LDA gives a two-dimensional (2D) nanosheet of ordered Hf0.5Zr0.5TaSe4 (remark: doubtful) a density of states within about 0.4 eV of the Fermi level of 0.414 states/eV per atom.

r2SCAN predicts that the barium titanium tin oxide Ba2TiSnO6 in P4/mmm has a lattice constant a of 4.075 Å, a lattice constant c of 8.114 Å, a density of 6.622 g/cm³, a mean distance to the nearest neighbour of 2.172 Å and a mean distance from Ti to its 6 nearest neighbours of 2.010 Å.

SevenNet-l3i5 (machine-learned potential) predicts that Lu4IrCuZn2 intermetallic in R-3m has a bulk modulus of 84 GPa.

PBE gives a neutral Ge interstitial in GeSi3 in P3m1 (36-atom cell) a largest shift of a host atom of 1.408 Å.

MACE-MPA-0 (machine-learned potential) predicts that Mg3Cd3SeTe5 in P3m1 has a shear modulus (Hill average) of 11.96 GPa, a Young's modulus (Hill average) of 32.16 GPa, an elastic constant C11 of 51.73 GPa, an elastic constant C12 of 28.48 GPa, an elastic constant C13 of 22.70 GPa and an elastic constant C33 of 58.57 GPa.

PBE predicts that a (10-10) slab of tantalum titanium carbide Ta2TiC3 in P-3m1 (8.2 Å thick) has a surface energy of 3.72 J/m2.

PBEsol gives the (111) surface of Al in Fm-3m (11.6 Å film) a density of states within about 0.2 eV of the Fermi level of 0.428 states/eV per atom.

PBE gives ordered Mg0.5Zn0.5O in C2/m an energy of formation of -1.99 eV/atom.

r2SCAN predicts that a slab model of the (11-20) surface of AlCu intermetallic (film thickness ~8 Å, {110}-oriented with respect to the parent cubic axes) (remark: doubtful) has a density of states within about 0.2 eV of the Fermi level of 0.461 states/eV per atom.

PBE predicts that a neutral Cs-site vacancy in cesium lanthanum zinc telluride CsLaZnTe3 in Cmcm (36-site supercell) has a mean outward shift of the defect site's first shell of neighbours of 0.003 Å and a largest shift of a host atom of 0.190 Å.

PBEsol gives a neutral O vacancy (6-fold site) in RbNaH2O2 in Pm (36-atom cell, from the pure elements) a defect formation energy of 3.64 eV.

r2SCAN gives a (11-20) slab of tin hafnium germanide SnHfGe2 in R3m (13.0 Å thick) (remark: doubtful: it includes the strain energy of another functional's geometry) a surface energy of -0.21 J/m2.

PBE gives a (100) slab of rubidium gold oxide RbAuO2 in Cmcm (4.7 Å thick) an electron affinity of 1.54 eV.

LDA gives a two-dimensional (2D) nanosheet of α-germanium monosulfide (number of layers: 1) an ionization energy of 5.18 eV. Experimentally, GeS (orthorhombic (GeS-type, Pnma)) has an ionisation energy of 5.7 eV (photoemission).

PBE gives ordered Al2Mg0.5Zn0.5O4 in F-43m a transverse speed of sound in a polycrystal of 5.015 km/s and an elastic Debye temperature of 778.1 K.

PBE predicts that a sheet of TaS2 in R-3m (1 layer) has a density of states within about 0.2 eV of the Fermi level of 0.475 states/eV per atom.

PBEsol gives ordered Zr0.5Ti0.5S2 (010) in P21/m (7.3 Å thick) a calculated smallest direct gap of 1.018 eV.

PBEsol predicts that Sn incorporated on the Pb sublattice (next to 2 S and 4 Se) in ordered PbS0.5Se0.5 in P4mm (1 in every 16 substituted) has a lattice constant a of 4.242 Å, a lattice constant c of 6.014 Å, a mean distance from the doped site to its 6 nearest neighbours of 2.969 Å and a change in volume per atom of -0.203 %.

PBEsol gives the titanium niobium carbide TiNbC2 in R-3m a density of states within about 0.2 eV of the Fermi level of 0.312 states/eV per atom and a mean Fermi velocity of 6.248 10⁵ m/s.

PBE gives Y3Ni2PdAl3 intermetallic in P-6 a density of 5.586 g/cm³, a mean distance to the nearest neighbour of 2.708 Å, a lattice constant a of 7.065 Å, a lattice constant c of 3.930 Å, a mean distance from Pd to its 9 nearest neighbours of 2.893 Å and a mean distance from Ni to its 9 nearest neighbours of 2.753 Å.

PBEsol gives ordered Mg0.4Cd0.4Hg0.2Te0.2Se0.8 in C2 a volume of 28.7 Å³/atom.

PBEsol predicts that the yttrium scandium nitride YScN2 in C2/m (remark: without LO-TO splitting) has a top optical phonon of 613 cm-1.

Stillinger-Weber (force field) gives a two-dimensional (2D) nanosheet of Mo3SeS5 a mean in-plane Young's modulus of the sheet of 97.20 N/m.

PBE+D3 predicts that Ga2SbBi in R3m (remark: doubtful) has a density of states within about 0.2 eV of the Fermi level of 0.059 states/eV per atom.

optB88-vdW gives Bi substituting for S (site 1 of 3) in TaMoS3Se in P3m1 (1 in 12) (remark: doubtful: it includes the strain energy of another functional's geometry) a substitution energy of 2.53 eV.

SevenNet-0 (machine-learned potential) gives magnesium phosphide (11-20) in P-3m1 (6.2 Å thick) a surface energy of 0.85 J/m2.

PBE predicts that the lanthanum yttrium aluminum oxide LaYAl2O6 in P4/mmm has an energy of mixing from LaAlO3 and YAlO3 in the Pm-3m structure of 4.202 meV/atom.

PBE gives a (100) slab of IrRh5 intermetallic in C2/m (6.6 Å thick) a density of states within about 0.2 eV of the Fermi level of 1.739 states/eV per atom.

PW91 predicts that CuPt-ordered In0.5Ga0.5Sb (11-20) in R3m (11.4 Å thick) (remark: doubtful: it includes the strain energy of another functional's geometry) has a surface energy of 0.38 J/m2.

PBEsol predicts that a (001) slab of Ti2Ag intermetallic in I4/mmm (12.1 Å thick) (remark: doubtful: it includes the strain energy of another functional's geometry) has a surface energy of 2.97 J/m2.

r2SCAN gives Sn incorporated on the Si sublattice (next to 4 Co, 2 Ni and 2 Si) in cobalt nickel silicide CoNiSi2 in Pmc21 (1 in every 16 substituted) a substitution energy of 1.61 eV.

SevenNet-0+D3(BJ) (machine-learned potential) predicts that a sheet of InGaSe2 in P3m1 (2 layers) has a cleavage energy of 0.30 J/m2.